First-principles data

compound  space group  case  method  remark  result  measured
PbNb₂O₆  R3  biaxially strained by +1% in the (0001) plane, cell otherwise fixed  PBE  doubtful  conduction-band effective mass 5.59 m_0  -
NbMo₂ReS₈  Imm2  -  PET-MAD-S 1.6+D3(BJ) (machine-learned potential)  -  softest optical mode frequency at q = 0 (negative if unstable) 33.22 1/cm  -
LiCoMnF6  P321  -  PBE+U  -  cell parameter a 8.747 Å; unit-cell edge length c 4.604 Å  -
B32 LiGa  -  -  PBEsol+D3(BJ)  -  softest optical mode frequency at q = 0 (negative if unstable) 190.8 1/cm  -
LiAs  P4/mmm  -  PET-MAD-S 1.6 (machine-learned potential)  -  volume 16.1 Å³ per atom  LiAs (P21/c): volume = 18.01 Å³/atom (diffraction)
YGaN₂  R3̄m  -  MACE-MPA-0 (machine-learned potential)  -  volume 12.2 Å³ per atom  -
SnWS₂Se₂  P2/m  -  optB88-vdW  -  volume 23.0 Å³ per atom  -
ZnCuO₂  P4mm  -  AM05  -  computed band-gap energy 0.00 eV  -
LuYOsAu  F4̄3m  -  PET-MAD-S 1.6 (machine-learned potential)  without LO-TO splitting  highest Γ-point phonon frequency 171 1/cm  -
PtNiGeSi  Pm  under uniaxial strain of +0.75% in the [010] direction  LDA  -  DOS near E_F (about ±0.2 eV) 0.322 states/eV per atom  -
Hf4ZrC4O  R3m  +1.6% uniaxial strain along [1-100]  MACE-MPA-0 (machine-learned potential)  -  E_strained − E_unstrained 4.091 meV atom⁻¹; uniaxial tensile stress (negative in compression) 6.445 GPa  -
SrPbSn₂O₆  Pmm2  -  mBJ  doubtful  reciprocal of the direction-averaged inverse hole effective mass 2.078 m_0  -